Computed values

| Crystal | Space group | Case | Method | Remark | Result | experiment |
|---|---|---|---|---|---|---|
| CsLiWO4 | I-4 | - | DFT (PBEsol) | - | calculated min. direct gap 4.848 eV | - |
| monoclinic AlTaO$_{4}$ (aluminium tantalate) | P2$_{1}$/c | - | M06-SX | - | calculated min. direct gap 6.034 eV | - |
| monoclinic As$_{2}$Se$_{3}$ (arsenic(III) selenide) | C2/m | - | B3LYP | - | calculated min. direct gap 1.497 eV | As2Se3 (phase not stated): smallest direct gap 2.2 eV (single crystal, optical absorption and photoconduction) |
| orthorhombic Cs$_{6}$O$_{2}$ClBr | Cmmm | - | DFT (PBEsol) | - | calculated min. direct gap 0.704 eV | - |
| rhombohedral Ca$_{4}$P$_{2}$ClI | R$\bar{3}$m | - | SCAN+rVV10 | - | calculated min. direct gap 2.221 eV | - |
| monoclinic C$_{9}$H$_{14}$Br$_{6}$N$_{2}$O$_{4}$ | P2$_{1}$ | at the lattice parameters of C$_{9}$H$_{14}$Cl$_{6}$N$_{2}$O$_{4}$ | HSE06+D3(BJ) | - | calculated min. direct gap 4.298 eV | - |
| monoclinic ScBiSb$_{2}$S$_{3}$Te$_{3}$ | Pm | - | HSE06+D3(BJ) | - | calculated min. direct gap 1.164 eV; median photon energy of the optical transitions 3.000 eV | - |
| α-Bi2O3 | P21/c | +1% uniaxial strain along [100] | GW (G0W0 from HSE06) | - | calculated min. direct gap 3.831 eV | unstrained Bi2O3 (β, tetragonal, P-421c): band gap 2.58 eV |
| tetragonal ZnSeO$_{4}$ (zinc selenate) | I4$_{1}$/a | - | WC | - | calculated min. direct gap 2.713 eV | - |
| HgInTeI | P3m1 | -1.6% biaxial strain in the (0001) plane | HSE06+D3 | - | calculated min. direct gap 1.712 eV; harmonic average of the effective mass of holes over crystal directions 0.382 m0; energy relative to the unstrained structure 2.402 meV per atom; ⟨σ$_{∥}$⟩ (tension positive) -0.800 GPa | - |
| Ga2Al3P5 | Cm | +1.5% uniaxial strain along [100], other dimensions held | hybrid DFT (HSE06) | - | calculated min. direct gap 2.744 eV; median photon energy of the optical transitions 5.489 eV | - |
| hexagonal MgSc$_{2}$SnO$_{6}$ | P$\bar{6}$m2 | - | hybrid DFT (HSE06) | - | calculated min. direct gap 2.656 eV | - |
| orthorhombic CaMgSn$_{2}$O$_{6}$ | Pmn2$_{1}$ | at the lattice parameters of CaMgTi$_{2}$O$_{6}$ | B1WC | - | calculated min. direct gap 4.721 eV | - |
| triclinic C$_{18}$H$_{10}$S$_{4}$ | P$\bar{1}$ | at a pressure of 4 GPa | DD-RSH-CAM | - | calculated min. direct gap 1.462 eV | - |
| orthorhombic Zn$_{2}$SeS | Pmc2$_{1}$ | - | GW (G0W0 from PBEsol) | - | calculated min. direct gap 2.663 eV; median photon energy of the optical transitions 6.836 eV | - |
| rutile stannic oxide | - | - | HSE03 | - | calculated min. direct gap 2.419 eV | band gap 3.5 eV (rutile) |
| triclinic Cd$_{2}$Mg$_{4}$Se$_{3}$S$_{3}$ | P1 | - | hybrid DFT (HSE06) | - | calculated min. direct gap 3.087 eV | - |
| HRhS2 | Pmn21 | -1.6% biaxial strain in the (010) plane | sX-LDA | - | calculated min. direct gap 1.559 eV | - |
| triclinic C$_{6}$H$_{12}$Bi$_{2}$O$_{8}$ | P$\bar{1}$ | - | rVV10 | - | calculated min. direct gap 1.815 eV | - |
| tetragonal tungstic oxide | P4/ncc | -1.5% strain applied along the [001] axis | TPSSh | doubtful: the cell's symmetry or starting geometry may have kept it from a lower structure | calculated min. direct gap 1.331 eV; median photon energy of the optical transitions 5.142 eV | unstrained WO3 (P21/c): smallest direct gap 3.5 eV (direct optical gap, photoelectrochemical) |
| BiTaO4 | Cmc21 | - | DFT (r2SCAN) | - | calculated min. direct gap 3.515 eV | BiTaO4 (P-1): band gap 2.77 eV (powder, UV-visible diffuse reflectance) |
| monoclinic Tl$_{2}$Cu$_{2}$ZrSe$_{4}$ | C2/m | - | vdW-DF2 | - | calculated min. direct gap 0.203 eV | - |
| tetragonal SiS$_{2}$ (silicon(IV) sulfide) | P4$_{2}$/nmc | - | B3PW91 | - | calculated min. direct gap 3.392 eV | - |
| monoclinic SrCaLa$_{2}$Ag$_{2}$S$_{6}$ | Pm | - | vdW-DF3-opt1 | - | calculated min. direct gap 1.318 eV | - |